Relaxed structures from a DFT study of Pd on Si's site in GeSi (F-43m)

They can include metastable forms and reference structures, such as a clean host or a free molecule. Learned potentials proposed many of the starting structures, and made any amorphous part.

A periodic cell (Ge27PdSi26, charge +2), relaxed in r2SCAN:
54
Lattice="-8.3202 0 8.3202 0 8.3202 8.3202 -8.3202 8.3202 0" pbc="T T T"
Ge -2.759 2.765 0.005
Ge -5.532 5.521 0.014
Ge -2.78 0.002 2.78
Ge -5.533 2.769 2.766
Ge -5.553 8.318 2.806
Ge -0.044 2.831 2.871
Si -4.169 4.172 4.147
Si -7 6.941 4.166
Si -9.721 9.665 4.198
Ge -5.522 5.588 5.525
Ge -2.767 2.834 5.553
Ge -11.087 5.546 5.555
Ge -0.01 5.579 5.579
Ge -8.324 8.324 5.595
Ge -5.539 11.086 5.589
Si -6.961 4.183 6.901
Si -4.161 6.958 6.939
Si -12.448 9.664 6.913
Si -9.71 6.92 6.952
Si -6.932 9.711 6.965
Si -9.681 12.486 6.962
Ge -5.483 2.836 8.233
Ge -8.301 5.56 8.328
Ge -2.763 5.572 8.301
Ge -11.071 8.323 8.334
Ge -5.54 8.326 8.338
Ge -8.316 11.09 8.348
Si -9.703 4.171 9.685
Si -12.49 6.945 9.68
Si -6.923 6.939 9.714
Si -9.703 9.708 9.725
Si -4.145 9.71 9.708
Pd -15.246 9.796 9.707
Si -12.464 12.488 9.745
Si -6.924 12.474 9.717
Si -9.686 15.262 9.754
Ge -11.088 5.573 11.123
Ge -5.545 5.56 11.1
Ge -8.307 8.323 11.093
Ge -11.09 11.082 11.107
Ge -8.32 13.841 11.097
Si -9.688 6.954 12.489
Si -12.484 9.722 12.501
Si -6.919 9.71 12.466
Si -15.203 12.498 12.525
Si -9.717 12.479 12.489
Si -12.462 15.242 12.481
Ge -5.529 8.323 13.837
Ge -8.308 11.089 13.841
Ge -11.082 8.322 13.874
Si -9.686 9.726 15.25
Si -12.454 12.478 15.264
Si -15.174 15.256 15.261
Ge -16.626 16.631 16.622

A periodic cell (Ge27PdSi26, charge +1, atomic moments summing to 0.6 μB), relaxed in r2SCAN with forces of up to 0.22 eV/Å left:
54
Lattice="-8.3202 0 8.3202 0 8.3202 8.3202 -8.3202 8.3202 0" pbc="T T T"
Ge -5.544 2.775 2.772
Ge -0.029 2.795 2.813
Ge -8.303 5.561 2.78
Si -4.164 4.17 4.154
Si -6.93 6.961 4.16
Si -9.71 9.66 4.186
Ge -5.533 5.569 5.542
Ge -2.764 2.816 5.555
Ge -11.085 5.546 5.556
Ge -8.305 8.315 5.58
Ge -2.765 8.314 5.554
Ge -5.529 11.086 5.576
Si -6.946 4.162 6.92
Si -9.697 6.922 6.947
Si -4.156 6.943 6.942
Si -12.456 9.66 6.926
Si -6.923 9.713 6.955
Si -9.683 12.489 6.958
Ge -8.343 0.075 8.281
Ge -5.519 2.796 8.277
Ge -8.308 5.542 8.33
Ge -13.862 5.562 8.338
Ge -2.756 5.569 8.32
Ge -11.067 8.316 8.337
Ge -5.541 8.317 8.335
Ge -8.305 11.095 8.34
Ge -2.778 11.093 8.321
Si -9.708 4.157 9.695
Si -6.925 6.929 9.715
Si -12.488 6.965 9.713
Pd -15.244 9.729 9.713
Si -9.692 9.713 9.719
Si -4.157 9.714 9.711
Si -12.468 12.466 9.738
Si -6.925 12.494 9.716
Si -9.678 15.287 9.731
Ge -11.095 5.569 11.107
Ge -8.307 8.318 11.096
Ge -2.785 8.319 11.098
Ge -13.834 8.382 11.142
Ge -11.073 11.086 11.112
Ge -13.863 13.861 11.099
Si -9.695 6.943 12.486
Si -12.45 9.714 12.515
Si -6.927 9.714 12.476
Si -15.221 12.469 12.502
Si -9.698 12.499 12.482
Si -12.472 15.238 12.483
Ge -5.54 8.317 13.847
Ge -8.318 5.568 13.885
Ge -8.319 11.094 13.853
Si -9.726 9.726 15.229
Si -12.476 12.498 15.267
Si -15.226 15.282 15.273

A periodic cell (Ge64PdSi63, charge +1, atomic moments summing to 0.6 μB), relaxed in r2SCAN:
128
Lattice="-11.0936 0 11.0936 0 11.0936 11.0936 -11.0936 11.0936 0" pbc="T T T"
Ge -5.553 5.552 0.002
Ge -8.325 8.334 0.009
Ge -0.016 2.771 2.781
Ge -8.32 5.548 2.773
Ge -2.776 5.543 2.779
Ge -11.083 8.334 2.77
Ge -5.544 8.323 2.783
Si -4.165 4.155 4.156
Si -6.936 6.937 4.159
Si -9.705 9.717 4.166
Si -12.478 12.443 4.161
Ge -2.771 2.788 5.549
Ge -5.548 5.549 5.545
Ge -0.004 5.541 5.548
Ge -11.091 5.552 5.54
Ge -13.866 8.321 5.546
Ge -2.776 8.315 5.548
Ge -8.312 8.321 5.553
Ge -11.087 11.087 5.565
Ge -5.525 11.091 5.57
Ge -8.309 13.862 5.569
Si -6.938 4.156 6.927
Si -9.712 6.933 6.934
Si -4.159 6.927 6.934
Si -12.481 9.699 6.94
Si -6.929 9.709 6.935
Si -15.251 12.458 6.936
Si -9.702 12.479 6.946
Si -12.472 15.248 6.942
Ge -5.546 2.788 8.32
Ge -8.315 5.544 8.316
Ge -16.641 8.32 8.321
Ge -11.092 8.316 8.324
Ge -5.545 8.315 8.318
Ge -0.009 8.326 8.321
Ge -13.86 11.09 8.329
Ge -8.316 11.086 8.327
Ge -2.796 11.09 8.297
Ge -11.088 13.863 8.33
Ge -5.547 13.863 8.323
Ge -13.865 16.641 8.323
Ge -8.322 16.643 8.329
Si -9.729 4.148 9.702
Si -12.482 6.932 9.705
Si -6.934 6.926 9.707
Si -15.249 9.7 9.707
Si -9.706 9.702 9.71
Si -4.16 9.709 9.702
Si -18.028 12.444 9.706
Si -12.475 12.479 9.713
Si -6.934 12.479 9.71
Si -15.246 15.247 9.714
Si -9.705 15.255 9.714
Si -12.475 18.028 9.71
Ge -8.32 2.771 11.069
Ge -5.548 5.539 11.088
Ge -11.094 5.55 11.093
Ge -13.864 8.317 11.095
Ge -8.318 8.314 11.093
Ge -2.769 8.328 11.083
Ge -16.626 11.09 11.1
Ge -11.091 11.088 11.097
Ge -5.548 11.087 11.091
Ge -13.859 13.863 11.1
Ge -8.319 13.865 11.097
Ge -2.793 13.866 11.083
Ge -11.091 16.641 11.097
Si -12.479 4.144 12.458
Si -15.254 6.933 12.474
Si -9.707 6.932 12.481
Si -18.028 9.721 12.481
Si -12.478 9.702 12.482
Si -6.934 9.703 12.479
Pd -20.793 12.423 12.486
Si -15.243 12.479 12.485
Si -9.706 12.478 12.482
Si -4.17 12.481 12.476
Si -18.037 15.227 12.504
Si -12.475 15.255 12.482
Si -6.936 15.256 12.48
Si -15.252 18.027 12.49
Si -9.706 18.03 12.481
Si -12.469 20.823 12.489
Ge -8.32 5.549 13.868
Ge -11.095 8.314 13.869
Ge -5.548 8.318 13.868
Ge -19.35 11.117 13.938
Ge -13.862 11.086 13.871
Ge -8.32 11.088 13.866
Ge -2.789 11.09 13.863
Ge -16.622 13.862 13.879
Ge -11.091 13.865 13.868
Ge -5.552 13.865 13.864
Ge -13.859 16.643 13.866
Si -6.936 12.48 15.249
Si -20.777 15.231 15.25
Si -12.479 6.926 15.253
Si -15.253 9.709 15.258
Si -9.707 9.702 15.251
Si -17.984 12.492 15.299
Si -12.478 12.479 15.253
Si -15.244 15.261 15.258
Si -9.707 15.257 15.251
Si -18.024 18.024 15.256
Si -12.477 18.037 15.25
Si -15.258 20.795 15.257
Ge -8.319 8.317 16.638
Ge -11.095 11.086 16.636
Ge -5.55 11.093 16.636
Ge -13.865 13.864 16.639
Ge -8.322 13.865 16.633
Ge -16.639 16.639 16.642
Si -12.483 9.709 18.025
Si -15.253 12.485 18.027
Si -9.711 12.482 18.015
Si -18.022 15.262 18.039
Si -12.486 15.264 18.015
Si -20.791 18.027 18.028
Si -15.254 18.028 18.026
Si -18.024 20.793 18.02
Ge -8.323 11.089 19.394
Ge -11.104 13.867 19.391
Ge -13.868 16.64 19.412
Si -12.524 12.499 20.754
Si -15.264 15.263 20.795
Si -18.031 18.037 20.804
Si -20.793 20.82 20.805
Ge -11.151 11.139 22.121

A periodic cell (Ge64PdSi63, charge -1, atomic moments summing to 0.6 μB), relaxed in r2SCAN:
128
Lattice="-11.0936 0 11.0936 0 11.0936 11.0936 -11.0936 11.0936 0" pbc="T T T"
Ge -5.546 2.776 2.773
Ge -2.778 5.548 2.77
Ge -8.321 5.556 2.771
Ge -11.085 8.347 2.766
Ge -13.854 11.103 2.774
Ge -11.112 13.855 2.8
Si -9.691 9.74 4.141
Si -4.161 4.165 4.165
Si -6.935 6.945 4.16
Si -12.494 12.503 4.176
Ge -8.321 2.774 5.547
Ge -11.093 5.553 5.546
Ge -5.553 5.552 5.547
Ge -13.863 8.324 5.545
Ge -8.327 8.329 5.545
Ge -11.094 11.102 5.537
Ge -2.787 2.775 5.563
Ge -5.541 11.097 5.554
Si -6.935 4.161 6.937
Si -9.702 6.933 6.935
Si -4.162 6.936 6.934
Si -12.47 9.709 6.93
Si -6.933 9.708 6.932
Si -15.257 12.479 6.937
Si -9.707 12.483 6.931
Si -12.483 15.259 6.935
Ge -11.093 2.77 8.323
Ge -13.863 5.545 8.322
Ge -8.328 5.538 8.328
Ge -2.774 5.551 8.325
Ge -16.638 8.321 8.319
Ge -11.093 8.313 8.323
Ge -5.55 8.319 8.325
Ge -19.408 11.088 8.321
Ge -13.863 11.091 8.317
Ge -8.322 11.094 8.32
Ge -2.779 11.098 8.316
Ge -16.632 13.866 8.313
Ge -11.094 13.87 8.32
Si -9.693 4.127 9.725
Si -12.468 6.918 9.717
Si -6.936 6.925 9.709
Si -15.246 9.704 9.708
Si -9.706 9.704 9.708
Si -4.158 9.709 9.708
Si -18.014 12.48 9.695
Si -12.48 12.482 9.706
Si -6.932 12.48 9.707
Si -15.257 15.255 9.709
Si -9.707 15.259 9.706
Si -12.48 18.037 9.707
Ge -11.081 0.024 11.072
Ge -13.853 2.772 11.1
Ge -11.088 5.517 11.105
Ge -16.637 5.551 11.092
Ge -19.412 8.341 11.093
Ge -13.861 8.312 11.093
Ge -8.323 8.314 11.097
Ge -2.771 8.328 11.101
Ge -16.638 11.089 11.089
Ge -11.094 11.093 11.094
Ge -5.546 11.094 11.097
Ge -19.409 13.803 11.088
Ge -13.866 13.869 11.095
Ge -8.32 13.871 11.093
Ge -16.647 16.634 11.101
Ge -11.092 16.649 11.094
Si -12.476 4.147 12.51
Si -15.253 6.935 12.484
Si -9.707 6.92 12.482
Si -18.027 9.721 12.493
Si -12.479 9.703 12.482
Si -6.934 9.704 12.48
Pd -20.819 12.484 12.496
Si -15.256 12.48 12.478
Si -9.706 12.481 12.48
Si -4.156 12.482 12.481
Si -18.046 15.22 12.467
Si -12.479 15.26 12.479
Si -6.932 15.259 12.481
Si -15.253 18.026 12.479
Si -9.704 18.041 12.477
Si -12.46 20.831 12.464
Ge -16.636 8.321 13.861
Ge -11.092 8.314 13.867
Ge -19.393 11.124 13.857
Ge -13.868 11.093 13.865
Ge -8.319 11.094 13.868
Ge -16.644 13.864 13.868
Ge -11.093 13.87 13.867
Ge -19.424 16.611 13.863
Ge -13.863 16.648 13.869
Ge -16.64 19.41 13.868
Si -15.252 15.254 15.249
Si -18.033 18.012 15.241
Si -12.469 18.042 15.246
Si -15.247 20.804 15.245
Si -12.481 6.928 15.255
Si -15.256 9.707 15.255
Si -9.706 9.703 15.254
Si -18.022 12.474 15.258
Si -12.479 12.479 15.253
Si -6.931 12.482 15.254
Si -20.826 15.243 15.256
Si -9.704 15.259 15.253
Ge -13.864 8.322 16.64
Ge -11.091 11.093 16.641
Ge -19.416 13.867 16.632
Ge -13.867 13.868 16.641
Ge -22.181 16.644 16.647
Ge -16.64 16.639 16.639
Ge -19.41 19.404 16.636
Ge -16.637 22.184 16.637
Si -12.479 9.708 18.031
Si -15.252 12.48 18.027
Si -9.703 12.478 18.03
Si -18.029 15.251 18.025
Si -12.475 15.253 18.027
Si -20.801 18.029 18.028
Si -15.25 18.027 18.026
Si -18.027 20.798 18.02
Ge -16.637 13.869 19.414
Ge -19.409 16.645 19.413
Ge -22.179 19.413 19.41
Si -12.481 12.473 20.797
Si -15.247 15.25 20.807
Si -18.029 18.035 20.805
Si -20.812 20.811 20.8

A periodic cell (Ge64PdSi63, charge +1, atomic moments summing to 0.6 μB), relaxed in r2SCAN:
128
Lattice="-11.0936 0 11.0936 0 11.0936 11.0936 -11.0936 11.0936 0" pbc="T T T"
Ge -0.015 2.78 2.79
Ge -8.32 5.545 2.773
Ge -2.771 5.543 2.78
Ge -5.539 8.314 2.781
Ge -8.293 11.069 2.809
Si -4.16 4.155 4.159
Si -6.936 6.933 4.158
Si -9.721 9.702 4.165
Si -12.48 12.458 4.162
Ge -2.775 2.775 5.549
Ge -5.545 5.547 5.547
Ge -0.004 5.543 5.546
Ge -13.866 8.319 5.546
Ge -2.774 8.318 5.548
Ge -8.313 8.313 5.555
Ge -11.09 11.091 5.56
Ge -5.541 11.086 5.553
Ge -8.319 13.868 5.56
Si -6.934 4.156 6.932
Si -9.715 6.928 6.936
Si -4.159 6.932 6.934
Si -12.483 9.703 6.938
Si -6.936 9.709 6.936
Si -15.253 12.469 6.934
Si -9.704 12.478 6.942
Si -12.477 15.249 6.933
Ge -5.545 2.775 8.318
Ge -13.867 5.549 8.32
Ge -8.312 5.545 8.32
Ge -2.773 5.546 8.32
Ge -16.641 8.32 8.322
Ge -11.09 8.321 8.323
Ge -5.545 8.318 8.319
Ge -0.005 8.318 8.317
Ge -13.863 11.095 8.325
Ge -8.319 11.091 8.327
Ge -2.776 11.085 8.319
Ge -11.091 13.868 8.324
Ge -5.55 13.866 8.325
Ge -8.32 16.639 8.322
Si -9.723 4.159 9.706
Si -12.483 6.937 9.705
Si -6.933 6.932 9.709
Si -15.252 9.705 9.706
Si -9.706 9.705 9.71
Si -4.161 9.707 9.71
Si -18.027 12.463 9.707
Si -12.477 12.482 9.711
Si -6.935 12.48 9.71
Si -15.253 15.249 9.709
Si -9.706 15.256 9.71
Si -12.477 18.028 9.71
Ge -8.303 2.792 11.076
Ge -5.546 5.545 11.088
Ge -11.093 5.554 11.093
Ge -13.866 8.322 11.096
Ge -8.319 8.319 11.093
Ge -2.778 8.316 11.088
Ge -16.633 11.093 11.098
Ge -11.092 11.093 11.096
Ge -5.551 11.091 11.093
Ge -0.025 11.075 11.075
Ge -13.863 13.869 11.097
Ge -8.321 13.868 11.095
Ge -2.784 13.866 11.094
Ge -11.092 16.642 11.096
Ge -5.546 16.638 11.093
Ge -8.319 19.407 11.095
Si -12.477 4.155 12.462
Si -15.25 6.929 12.472
Si -9.705 6.936 12.481
Si -18.026 9.705 12.47
Si -12.477 9.705 12.481
Si -6.935 9.706 12.481
Pd -20.79 12.468 12.481
Si -15.246 12.478 12.483
Si -9.706 12.481 12.48
Si -4.168 12.478 12.479
Si -18.026 15.252 12.496
Si -12.477 15.255 12.482
Si -6.935 15.255 12.479
Si -15.253 18.024 12.486
Si -9.706 18.027 12.482
Si -12.481 20.798 12.494
Ge -8.318 5.552 13.867
Ge -11.094 8.318 13.867
Ge -5.547 8.321 13.864
Ge -13.861 11.091 13.868
Ge -8.322 11.094 13.866
Ge -2.783 11.092 13.864
Ge -16.629 13.867 13.866
Ge -11.092 13.867 13.867
Ge -5.55 13.869 13.865
Ge -13.867 16.639 13.866
Ge -11.094 19.406 13.869
Si -12.478 6.931 15.253
Si -15.251 9.709 15.252
Si -9.707 9.705 15.251
Si -18.022 12.501 15.259
Si -12.477 12.48 15.251
Si -6.935 12.481 15.251
Si -20.781 15.248 15.252
Si -15.25 15.256 15.258
Si -9.708 15.255 15.252
Si -18.024 18.031 15.256
Si -12.483 18.022 15.256
Si -15.255 20.797 15.256
Ge -8.322 8.322 16.64
Ge -11.094 11.091 16.636
Ge -5.55 11.094 16.637
Ge -13.863 13.867 16.637
Ge -8.322 13.868 16.636
Ge -16.641 16.642 16.64
Ge -11.094 16.638 16.641
Si -12.477 9.708 18.026
Si -15.251 12.495 18.029
Si -9.708 12.479 18.018
Si -18.021 15.258 18.032
Si -12.485 15.256 18.025
Si -20.793 18.024 18.027
Si -15.254 18.028 18.026
Si -18.024 20.798 18.026
Ge -8.324 11.093 19.405
Ge -11.093 13.867 19.402
Si -12.481 12.5 20.799
Si -15.255 15.256 20.796
Si -18.024 18.024 20.799
Si -20.786 20.802 20.803

A periodic cell (Ge27PdSi26, charge -2), relaxed in r2SCAN with forces of up to 0.27 eV/Å left:
54
Lattice="-8.3202 0 8.3202 0 8.3202 8.3202 -8.3202 8.3202 0" pbc="T T T"
Ge -5.526 5.543 0.027
Ge -5.521 2.752 2.799
Ge -8.299 5.547 2.798
Ge -2.742 5.518 2.797
Ge -11.033 8.303 2.774
Ge -5.513 8.27 2.838
Si -9.6 9.716 4.104
Si -4.13 4.143 4.194
Si -6.861 6.897 4.193
Ge -8.282 8.303 5.545
Ge -8.307 2.755 5.604
Ge -11.07 5.528 5.575
Ge -5.522 5.521 5.583
Ge -13.873 8.297 5.603
Ge -11.077 11.04 5.577
Ge -8.294 13.835 5.593
Si -4.101 6.916 6.945
Si -6.912 4.167 6.973
Si -9.704 6.96 6.951
Si -12.556 9.713 7.043
Si -6.896 9.688 6.953
Si -9.689 12.449 6.963
Ge -11.024 2.756 8.34
Ge -8.314 5.561 8.33
Ge -5.501 8.294 8.34
Ge -16.578 8.33 8.364
Ge -11.118 8.303 8.369
Ge -8.299 11.056 8.355
Ge -11.061 13.831 8.36
Ge -5.665 2.826 8.472
Si -9.652 4.159 9.743
Si -6.905 6.925 9.737
Si -4.116 9.703 9.724
Si -12.474 12.475 9.745
Si -6.914 12.468 9.734
Si -9.667 15.24 9.67
Si -12.468 6.902 9.796
Pd -15.204 9.598 9.779
Si -9.703 9.685 9.751
Ge -16.471 11.156 11.023
Ge -8.307 8.291 11.139
Ge -11.112 11.056 11.14
Ge -13.821 13.877 11.148
Si -9.703 6.915 12.541
Si -12.47 9.626 12.505
Si -6.918 9.7 12.519
Si -15.219 12.491 12.518
Si -9.685 12.455 12.498
Si -12.439 15.28 12.522
Ge -11.044 8.352 13.921
Ge -13.825 11.058 13.866
Si -9.645 9.643 15.311
Si -12.458 12.454 15.288
Si -15.293 15.231 15.291

A periodic cell (Ge64PdSi63, charge -2), relaxed in r2SCAN:
128
Lattice="-11.0936 0 11.0936 0 11.0936 11.0936 -11.0936 11.0936 0" pbc="T T T"
Ge -13.815 11.091 2.737
Ge -11.087 8.337 2.765
Ge -5.546 8.3 2.764
Ge -8.337 11.089 2.796
Si -12.374 12.497 4.062
Si -4.145 4.152 4.152
Si -6.926 6.92 4.165
Si -9.654 9.681 4.164
Ge -5.539 5.526 5.547
Ge -13.861 8.321 5.539
Ge -16.634 11.092 5.545
Ge -11.068 11.085 5.512
Ge -13.825 13.844 5.504
Ge -8.324 8.29 5.557
Ge -11.089 16.644 5.554
Si -6.938 4.154 6.94
Si -9.707 6.928 6.939
Si -4.162 6.929 6.931
Si -12.476 9.727 6.914
Si -6.931 9.702 6.923
Si -15.254 12.486 6.931
Si -9.704 12.482 6.917
Si -12.479 15.246 6.921
Ge -13.867 5.547 8.319
Ge -8.329 5.549 8.31
Ge -11.097 8.331 8.306
Ge -5.55 8.319 8.321
Ge -13.874 11.093 8.319
Ge -8.319 11.092 8.309
Ge -11.092 13.86 8.312
Ge -13.88 16.614 8.313
Ge -8.317 16.636 8.317
Ge -11.094 19.381 8.302
Ge -16.686 13.842 8.356
Si -9.721 4.189 9.696
Si -6.935 6.927 9.704
Si -12.493 6.962 9.697
Si -15.283 9.73 9.716
Si -9.706 9.711 9.701
Si -4.148 9.703 9.699
Si -12.486 12.485 9.704
Si -6.928 12.476 9.701
Si -15.273 15.243 9.71
Si -9.709 15.251 9.704
Si -12.493 18.01 9.693
Si -18.137 12.496 9.799
Ge -13.825 2.757 11.086
Ge -11.11 5.574 11.076
Ge -19.422 8.337 11.097
Ge -13.885 8.333 11.09
Ge -8.318 8.322 11.091
Ge -16.691 11.091 11.121
Ge -11.097 11.093 11.09
Ge -5.533 11.093 11.089
Ge -13.879 13.859 11.097
Ge -8.317 13.862 11.089
Ge -16.644 16.634 11.103
Ge -11.096 16.637 11.091
Ge -13.87 19.392 11.096
Ge -8.461 2.855 11.19
Si -12.458 20.791 12.415
Si -12.455 4.17 12.479
Si -15.248 6.928 12.482
Si -9.708 6.94 12.479
Si -18.05 9.701 12.539
Si -12.488 9.712 12.48
Si -6.926 9.713 12.475
Pd -20.802 12.418 12.481
Si -15.278 12.483 12.482
Si -9.708 12.481 12.478
Si -4.138 12.482 12.472
Si -18.05 15.267 12.484
Si -12.485 15.251 12.477
Si -6.93 15.25 12.479
Si -15.262 18.023 12.476
Si -9.708 18.028 12.478
Ge -10.947 2.859 13.775
Ge -13.865 5.54 13.851
Ge -11.098 8.322 13.867
Ge -13.882 11.093 13.865
Ge -8.318 11.094 13.866
Ge -16.68 13.852 13.873
Ge -11.099 13.862 13.868
Ge -5.537 13.858 13.86
Ge -13.874 16.634 13.868
Ge -8.321 16.634 13.865
Ge -19.396 16.673 13.885
Ge -16.621 19.43 13.867
Si -15.271 15.242 15.244
Si -12.472 18.031 15.24
Si -15.223 20.826 15.239
Si -12.484 6.927 15.251
Si -15.268 9.703 15.254
Si -9.709 9.711 15.255
Si -18.042 12.425 15.25
Si -12.489 12.477 15.254
Si -6.929 12.483 15.252
Si -9.708 15.25 15.254
Si -20.785 15.29 15.266
Si -18.011 18.059 15.263
Ge -13.868 8.319 16.634
Ge -16.639 11.105 16.643
Ge -11.099 11.091 16.645
Ge -19.402 13.857 16.62
Ge -13.879 13.861 16.642
Ge -8.323 13.859 16.644
Ge -16.64 16.64 16.64
Ge -11.099 16.635 16.642
Ge -8.317 8.332 16.651
Si -12.487 9.702 18.032
Si -15.255 12.458 18.024
Si -9.713 12.48 18.037
Si -18.027 15.244 18.022
Si -12.481 15.243 18.03
Si -20.801 18.022 18.016
Si -15.254 18.034 18.026
Si -18.033 20.821 18.043
Ge -13.871 11.107 19.405
Ge -16.628 13.861 19.41
Ge -11.104 13.856 19.432
Ge -16.647 19.414 19.418
Ge -19.444 22.177 19.444
Si -12.465 12.424 20.801
Si -15.236 15.24 20.807
Si -18.036 18.03 20.811
Si -20.856 20.77 20.79
Ge -11.073 11.088 22.16
Ge -16.634 16.632 22.182

A periodic cell (Ge27PdSi26, charge +2), relaxed in HSE06:
54
Lattice="-8.3202 0 8.3202 0 8.3202 8.3202 -8.3202 8.3202 0" pbc="T T T"
Ge -2.768 2.762 0.006
Ge -5.54 2.768 2.772
Ge -2.775 5.574 2.804
Ge -5.528 8.303 2.805
Ge -0.065 2.849 2.873
Si -4.169 4.171 4.148
Si -6.993 6.945 4.16
Si -9.72 9.654 4.194
Ge -5.52 5.582 5.53
Ge -2.766 2.828 5.554
Ge -11.085 5.543 5.556
Ge -0.012 5.578 5.573
Ge -8.317 8.321 5.594
Ge -2.766 8.319 5.553
Ge -5.535 11.084 5.581
Si -6.964 4.186 6.907
Si -9.706 6.923 6.945
Si -4.158 6.958 6.941
Si -12.45 9.654 6.917
Si -6.925 9.713 6.958
Si -9.68 12.488 6.96
Ge -5.461 2.852 8.237
Ge -8.305 5.562 8.33
Ge -2.757 5.572 8.302
Ge -11.06 8.321 8.332
Ge -5.541 8.323 8.335
Ge -0.009 8.295 8.299
Ge -8.311 11.087 8.339
Ge -5.534 13.834 8.331
Si -9.716 4.179 9.676
Si -12.484 6.943 9.661
Si -6.924 6.944 9.714
Si -9.694 9.713 9.722
Si -4.155 9.715 9.708
Pd -15.249 9.795 9.709
Si -6.927 12.474 9.716
Si -12.453 12.498 9.759
Si -9.69 15.259 9.77
Ge -5.545 5.564 11.1
Ge -8.306 8.322 11.095
Ge -2.791 8.323 11.098
Ge -11.079 11.081 11.106
Ge -8.316 13.835 11.103
Si -9.693 6.959 12.486
Si -12.475 9.728 12.496
Si -6.926 9.714 12.473
Si -15.199 12.501 12.522
Si -9.712 12.479 12.494
Si -12.464 15.244 12.486
Ge -5.534 8.32 13.837
Ge -8.312 11.086 13.853
Si -9.697 9.728 15.251
Si -12.456 12.479 15.259
Si -15.177 15.258 15.267

A periodic cell (Ge27PdSi26, charge +1, net moment 1 μB), relaxed in HSE06:
54
Lattice="-8.3202 0 8.3202 0 8.3202 8.3202 -8.3202 8.3202 0" pbc="T T T"
Ge -5.544 2.777 2.774
Ge -0.04 2.811 2.817
Ge -8.3 5.563 2.78
Ge -2.773 5.563 2.793
Si -4.163 4.17 4.157
Si -6.931 6.956 4.169
Si -9.708 9.653 4.182
Ge -5.527 5.562 5.548
Ge -2.765 2.811 5.554
Ge -11.085 5.547 5.555
Ge -0.004 5.562 5.561
Ge -8.303 8.313 5.582
Ge -2.765 8.31 5.555
Ge -5.528 11.089 5.579
Si -6.953 4.167 6.917
Si -9.698 6.926 6.945
Si -4.156 6.946 6.943
Si -12.46 9.654 6.929
Si -6.922 9.715 6.955
Si -9.684 12.486 6.955
Ge -5.509 2.812 8.271
Ge -8.309 5.546 8.329
Ge -13.862 5.562 8.338
Ge -2.757 5.563 8.314
Ge -11.063 8.316 8.338
Ge -5.542 8.317 8.334
Ge -8.304 11.096 8.339
Ge -2.786 11.093 8.319
Si -9.715 4.165 9.684
Si -6.926 6.933 9.714
Si -12.477 6.959 9.707
Pd -15.241 9.701 9.716
Si -9.688 9.715 9.719
Si -4.162 9.716 9.711
Si -12.463 12.474 9.747
Si -6.925 12.496 9.716
Si -9.688 15.282 9.737
Ge -8.307 8.317 11.097
Ge -2.79 8.318 11.097
Ge -11.066 11.088 11.113
Ge -13.862 13.866 11.099
Ge -13.8 8.355 11.171
Si -9.696 6.946 12.484
Si -12.439 9.726 12.524
Si -6.927 9.716 12.475
Si -15.215 12.476 12.503
Si -9.696 12.505 12.481
Si -12.472 15.243 12.485
Ge -5.542 8.317 13.846
Ge -8.32 11.095 13.849
Si -9.736 9.738 15.22
Si -12.477 12.505 15.267
Si -15.225 15.279 15.267
Ge -8.372 8.374 16.579

A periodic cell (Ge27PdSi26, charge -2), relaxed in HSE06:
54
Lattice="-8.3202 0 8.3202 0 8.3202 8.3202 -8.3202 8.3202 0" pbc="T T T"
Ge -11.048 8.313 2.747
Ge -2.773 5.534 2.762
Ge -8.319 5.556 2.772
Ge -5.567 8.328 2.778
Si -9.611 9.725 4.075
Si -4.151 4.158 4.162
Si -6.878 6.92 4.153
Ge -11.089 5.54 5.549
Ge -5.549 5.536 5.54
Ge -8.295 8.309 5.518
Ge -11.094 11.054 5.543
Ge -8.32 13.85 5.546
Ge -8.33 2.759 5.573
Si -6.943 4.191 6.928
Si -4.144 6.931 6.915
Si -9.723 6.975 6.922
Si -6.927 9.712 6.923
Si -9.714 12.472 6.927
Si -12.57 9.724 7.017
Ge -11.048 2.756 8.311
Ge -13.863 5.556 8.321
Ge -8.335 5.579 8.302
Ge -11.131 8.313 8.345
Ge -5.531 8.318 8.311
Ge -8.32 11.084 8.321
Ge -11.093 13.851 8.323
Ge -5.676 2.869 8.425
Si -9.691 15.242 9.645
Si -9.685 4.179 9.703
Si -6.929 6.948 9.707
Pd -15.26 9.655 9.696
Si -9.722 9.712 9.711
Si -4.139 9.713 9.702
Si -12.492 12.503 9.717
Si -6.932 12.484 9.706
Si -12.497 6.929 9.768
Ge -8.177 2.868 10.993
Ge -8.329 8.317 11.103
Ge -11.126 11.079 11.107
Ge -5.542 11.085 11.092
Ge -13.842 13.905 11.116
Si -9.724 6.931 12.492
Si -12.499 9.643 12.467
Si -6.935 9.712 12.491
Si -15.231 12.514 12.488
Si -9.702 12.471 12.474
Si -12.453 15.298 12.496
Ge -13.847 11.081 13.847
Ge -11.094 8.351 13.863
Ge -13.887 16.629 13.896
Si -9.684 9.641 15.263
Si -12.472 12.47 15.266
Si -15.305 15.229 15.251
Ge -16.625 16.633 16.621
